DFT results

Crystal & Symmetry & System & Functional & Remark & Result & experimental value \\
\hline
Ca2Sb2O7 & P-1 & - & r²SCAN & - & formation energy from the elements -2.18 eV per atom & - \\
TaK3O8 & I-42m & - & PBEsol & - & min. optical phonon freq. at Γ (imag. as negative) 28.05 1/cm & - \\
carbonyl sulphide & R3m & at 1.5 GPa & r2SCAN+D3(BJ) & without LO-TO splitting & highest Γ-point phonon frequency 2050 1/cm & COS (R3m): highest zone-centre phonon = 2004 cm⁻¹ (film, 65 K, infrared transmission at normal incidence) \\
ordered Sn0.5Ge2.5Pb & Cmm2 & - & r²SCAN & without LO-TO splitting & highest Γ-point phonon frequency 233 1/cm & - \\
YZn2 & Fd-3m & - & mBEEF & - & DOS within ~0.2 eV of E_F 0.576 states/eV per atom & - \\
B3As2Sb & P3m1 & - & HSE06 & - & calculated bandgap 1.34 eV & - \\
Au2IrIn3 & P4/mmm & on the lattice of Mg3IrAu2 & MACE-MPA-0 (machine-learned potential) & - & min. optical phonon freq. at Γ (imag. as negative) 59.25 1/cm & - \\
AlNb3C & Pm-3m & - & PBEsol & - & DOS within ~0.2 eV of E_F 1.292 states/eV per atom; shear modulus (VRH average) 28.17 GPa; E_VRH 80.74 GPa; elastic tensor component C11 246.8 GPa; elastic tensor component C12 178.0 GPa; elastic tensor component C44 24.65 GPa & - \\
Bi2Cu2LaBa & P-3m1 & - & optPBE-vdW & - & formation energy from the elements -0.61 eV per atom & - \\
Mg2Pb3Se2Te3 & Imm2 & - & r²SCAN & - & min. optical phonon freq. at Γ (imag. as negative) -120.3 1/cm & - \\
MgAs2 & I4122 & - & AM05 & - & average electron effective mass 0.15 m_0 & - \\
RhCu3Sc2Si4 & C222 & - & LAK & - & DOS within ~0.4 eV of E_F 0.405 states/eV per atom & - \\
ordered K0.5Na0.5TaO3 & Fm-3m & - & PBEsol & - & incompressibility 206 GPa & - \\
NbMo & Fd-3m & - & r2SCAN-L & - & DOS within ~0.2 eV of E_F 0.672 states/eV per atom; ⟨v_F⟩ 7.354 10⁵ m/s & - \\
IrPdLaGe2 & I-4m2 & - & BLYP & - & formation energy from the elements -0.69 eV per atom & - \\
ordered Sn0.4Si0.1Ge0.5 & Imm2 & -2% biaxial strain in the (010) plane & HSE06 & - & volume per atom 26.4 A^3/atom & - \\